Computed values

DFT (r2SCAN) predicts that tetragonal cesium tribromogermanate (P4/mmm, #123) has a calculated density of 4.330 g/cm3, an average nearest-neighbor distance of 3.002 Å, a lattice parameter a of 5.540 Å, a c of 5.564 Å and an average of the 6 shortest interatomic distances from the Ge site of 2.774 Å.
rVV10 predicts that triclinic C22H12N2O2S (P-1, #2) (under 2 GPa) (remark: doubtful) has an electron band mass of 4.14 mₑ.
DFT-PBEsol gives tetragonal FePt2Zn (P4/mmm, #123) (remark: doubtful) an E_MCA (positive: easy axis, negative: easy plane) of 0.070 meV per atom, a MAE per unit volume (positive for easy-axis anisotropy) of 0.819 MJ/m³ and a local orbital moment on the most magnetic species of 0.066 Bohr magnetons.
DFT-PBEsol gives monoclinic MnCoPd2Ni2 (P2/m, #10) a bulk elastic modulus of 185 GPa.
MACE-MPA-0+D3(BJ) (machine-learned potential) gives rhombohedral Sr3Bi2O4Te2 (R-3m, #166) a volume of 21.3 Å3/atom.
MACE-MPA-0 (machine-learned potential) gives monoclinic PtNi3Ge4 (Pm, #6) (+1.5% [010] uniaxial strain) a volume of 14.6 Å3/atom.
DFT-PBEsol predicts that monoclinic Hg2Zn2Se3Te (C2, #5) has a calculated density of 6.951 g/cm3, an average nearest-neighbor distance of 2.523 Å, a lattice parameter a of 13.25 Å, a unit-cell edge length b of 6.005 Å, a c of 6.012 Å and a conventional unit-cell parameter β of 116.5 deg.
AM05 gives orthorhombic MgZr4N5 (Immm, #71) ((001) plane strained biaxially by -1.5%) a N(E) within ~0.2 eV of EF of 0.242 states/eV per atom.
DFT (r2SCAN) predicts that tetragonal LaFeSnN (P4/nmm, #129) (ferromagnetic (001) planes stacked antiferromagnetically) has a volume of 18.6 Å3/atom.
GFN1-xTB (tight binding) gives 2H-gallium monoarsenide ((11-20) plane strained biaxially by -3%) a volume of 23.2 Å3/atom. When unstrained GaAs (F-43m) is measured, the volume is 22.59 Å³/atom (diffraction).
HSEsol predicts that monoclinic Au2CdGeS3Se (Cm, #8) has a calculated minimum vertical band gap of 1.298 eV and a hole eff. mass (directional harmonic avg.) of 0.491 mₑ.
PET-OMat-S (machine-learned potential) predicts that tetragonal V4CrMn3 (P4/mmm, #123) has a shear modulus (VRH average) of 100.4 GPa, a Young's modulus (Voigt–Reuss–Hill average) of 261.6 GPa, a C11 of 418.8 GPa, a C12 of 120.8 GPa, a C13 of 120.7 GPa and a C33 of 421.8 GPa.